DFT results

Measurements on MoSeS (P3m1) find an optical gap of 1.68 eV (film, 1 layer, photoluminescence). GFN1-xTB (tight binding) predicts that trigonal MoSeS (space group P$\bar{3}$m1) (under +3.6% of biaxial strain in the (0001) plane (on the ordered crystal's own axes)) has a calculated widest gap in the density of states around E$_F$ of 1.036 eV and a calculated E$_{gap}$ (HOMO-LUMO) of 1.036 eV. DFT-PBEsol predicts that monoclinic TiPdSi$_2$ (space group P2$_1$/m) has a cell parameter a of 4.869 Å, a unit cell dimension b of 3.519 Å, a lattice constant c of 6.867 Å, a density of 5.951 g/cm3, an average nearest-neighbour interatomic distance of 2.419 Å and a conventional unit-cell parameter β of 93.42 deg. DFT-PBEsol gives C$_\text{N}^{0}$ in rhombohedral Zr$_3$CN (space group R$\bar{3}$) (30-atom cell) a density of states N(E) averaged over approximately E$_F$ ± 0.4 eV of 0.608 states/eV per atom. DFT-PBE predicts that the (100) surface of SrAu2As2 (space group P4/nmm) (6.8 Å film) has a density of states N(E) averaged over approximately E$_F$ ± 0.2 eV of 0.348 states/eV per atom. HSE06@PBE predicts that the (001) surface of β-TaNO (space group P21/c) (5.1 Å film) has an electron affinity χ of 4.4 eV. SevenNet-l3i5+D3(BJ) (machine-learned potential) predicts that monoclinic ScTaS$_6$ (space group Pm) (remark: without LO-TO splitting) has a highest phonon wavenumber at q = 0 (without LO–TO splitting) of 538 cm⁻¹. DFT-PBEsol predicts that orthorhombic GeSiO$_4$ (100) (space group Pmn2$_1$) (4.2 Å film) has an electron affinity χ of 6.9 eV. SCAN gives H$_\text{i}^{0}$ in orthorhombic TiNiGe (space group Pnma) (24-atom cell) (remark: doubtful: the moment doesn't fit the electron count, so bands are partly filled on this k-mesh) a net spin magnetisation per cell of 0.547 Bohr magnetons and a maximum site-projected spin moment of 0.068 Bohr magnetons. DFT-PBE predicts that v$_\text{Ga}^{0}$ (next to 4 Sb) in tetragonal Ga$_3$AsSb$_2$ (space group I$\bar{4}$m2) (30-atom cell, from the pure elements) (remark: doubtful: it includes the strain energy of another functional's geometry) has an E$_{form}$ of 1.4 eV. HSEsol gives an atomically thin sheet of monoclinic WMoO$_4$ (space group Cm) (3 layers) an electron affinity χ of 5.5 eV. revPBE predicts that hexagonal CrMoN$_2$ (space group P6$_3$/mmc) has a density of states N(E) averaged over approximately E$_F$ ± 0.4 eV of 0.598 states/eV per atom. DFT-PBEsol predicts that Hf$_\text{Ti}$ in C54 TiGe$_2$ (space group Fddd) (12.5% Hf) has a density of states N(E) averaged over approximately E$_F$ ± 0.4 eV of 0.380 states/eV per atom. revPBE gives tetragonal B$_2$Te$_5$ (100) (space group I4/m) (7.6 Å film) an E$_{vac}$ − E$_{VBM}$ of 4.8 eV. DFT-PBE predicts that monoclinic Al$_4$P$_2$AsSb (space group Cm) (remark: doubtful) has an average electron effective mass of 0.34 m_e. PET-OMat-S+D3(BJ) (machine-learned potential) predicts that v$_\text{Si}^{0}$ in willemite-II Si$_3$N$_4$ (28-atom cell, N-rich) has an E$_{form}$ of 7.7 eV. DFT-PBEsol gives Cu$_\text{Zn}$ (site 1 of 2) in hexagonal CdZn$_2$Te$_3$ (space group P6$_3$mc) (1 in 12) a substitution energy of 1.1 eV.